## SiO$_{2}$ (silicon dioxide) (I4$_{1}$/amd, tetragonal)
r²SCAN+SOC results
remark: doubtful
hole effective mass (harmonic mean over directions): 2.453 m_0

## Sn$_{2}$InCo$_{9}$ (P$\bar{3}$m1, trigonal), keeping the Co$_{9}$AuSn$_{2}$ lattice
HSE06 hybrid DFT results
density of states within about 0.4 eV of the Fermi energy: 0.318 states/eV per atom
spin polarization near the Fermi level: -32.03 %
largest atomic spin magnetic moment: 2.122 μ_B

## Ag4Sn (C2/m), +2.4% biaxial strain in the (100) plane
optB88-vdW results
density of states within about 0.2 eV of the Fermi energy: 0.265 states/eV per atom

## ZnRu$_{3}$Hf$_{4}$ (P4/mmm, tetragonal)
AM05 results
density of states within about 0.2 eV of the Fermi energy: 0.274 states/eV per atom

## Sn$_{2}$CuAu$_{7}$Ag (Cm, monoclinic), uniaxially strained by -2.25% along [100], zero transverse strain
HSE06 hybrid DFT results
computed band-gap energy: 0.0 eV

## Fe$_{2}$AsCl (R3m, rhombohedral)
SCAN results
remark: doubtful: it includes the strain energy of another functional's geometry
formation energy from the elements: 0.0 eV/atom

## AlGa$_{2}$B$_{2}$As$_{5}$ (Cm, monoclinic), +0.5% isotropic strain within the (010) plane
DFT (PBEsol) results
elastic strain energy: 0.573 meV/atom
average in-plane stress (tensile positive): 1.076 GPa

## ZnZrPd2 (P63/mmc)
r²SCAN+SOC results
formation energy from the elements: -0.7 eV/atom

## Pt$_{4}$Si$_{5}$ (I4/mmm, tetragonal)
DFT (PBEsol) results
density of states within about 0.2 eV of the Fermi energy: 0.499 states/eV per atom

## SbGaSeTe2 (R3m), at 1 GPa
r²SCAN+D3(BJ) results
a: 4.034 angstrom
lattice parameter c: 29.01 angstrom
mass density: 6.407 g/cm³
mean nearest-neighbour distance: 2.823 angstrom
minimum first-shell distance around Sb: 2.932 angstrom
maximum first-shell Sb–neighbour separation r$_{max}$: 2.960 angstrom

## calcium ferrite-type CaAl2O4 (Pnma), at 16 GPa
r2SCAN meta-GGA results
volume: 9 Å^3/atom
lab value: CaAl2O4 (P21/c) at ambient pressure: volume = 12.73 Å³/atom (diffraction)

## NiRuTiSi$_{3}$ (Pm, monoclinic)
r2SCAN meta-GGA results
formation energy from the elements: -0.5 eV/atom

## Ta2Co2Ag (P4/mbm)
r2SCAN meta-GGA results
B$_{0}$: 209 GPa

## Ge3Sn8C (P3m1), +3% biaxial strain in the (0001) plane
r2SCAN meta-GGA results
out-of-plane strain normal to (0001): -1.407 %

## Ga$_{3}$Al$_{3}$P$_{2}$As$_{4}$ (P3m1, trigonal)
PET-MAD-S 1.6 (machine-learned potential) results
lowest zone-center optical phonon frequency (negative if imaginary): 41.53 1/cm

## CdI2, sheet
PET-MAD-S 1.6 (machine-learned potential) results
mean 2D Young's modulus: 22.83 N/m

## wurtzite-stannite copper cadmium germanium sulfide (Pmn2$_{1}$, orthorhombic), under uniaxial strain of -0.8% in the [001] direction
DFT (PBEsol) results
effective mass of electrons: 0.10 m_0

## SnPd$_{5}$ (Pmmn, orthorhombic), keeping the Pd$_{5}$Al lattice
r2SCAN meta-GGA results
density of states within about 0.4 eV of the Fermi energy: 0.630 states/eV per atom
modulus of rigidity (Hill average): 63.31 GPa
Young's modulus (Voigt–Reuss–Hill average): 174.8 GPa
Poisson's ratio (Voigt–Reuss–Hill average): 0.380
aggregate compressional wave velocity V$_{P}$: 5.159 km/s
polycrystalline transverse sound velocity: 2.268 km/s

## CuAg$_{4}$Cl$_{5}$ (R3m, rhombohedral)
r2SCAN meta-GGA results
remark: doubtful: it relaxed to a cell whose proportions differ from the given one's by over 8%
volume: 24 Å^3/atom

## VCsI$_{6}$ (F$\bar{4}$3m, cubic)
r2SCAN meta-GGA results
volume: 45 Å^3/atom

## HgPtVLi (F$\bar{4}$3m, cubic)
PBEsol+DMFT results
computed band-gap energy: 0.0 eV

## CdInLaTeSe$_{2}$ (Pm, monoclinic), keeping the LaInZnTeSe$_{2}$ lattice
HSE06 hybrid DFT results
computed minimum direct band gap: 1.841 eV

## Sn$_{3}$Ti$_{2}$S$_{6}$Se$_{4}$ (P3m1, trigonal)
PET-OMat-S+D3(BJ) (machine-learned potential) results
modulus of rigidity (Hill average): 21.29 GPa
Young's modulus (Voigt–Reuss–Hill average): 53.85 GPa
elastic stiffness coefficient c$_{11}$: 117.1 GPa
elastic stiffness coefficient c$_{12}$: 35.87 GPa
elastic stiffness coefficient c$_{13}$: 16.38 GPa
elastic stiffness coefficient c$_{33}$: 35.83 GPa

## C4H10N4O2 (P-1), at 1 GPa
SCAN+rVV10 results
remark: doubtful: the cells may differ in a second way, such as a distortion that only some of them made, so their differences needn't come from the stated change
computed band-gap energy: 5.2 eV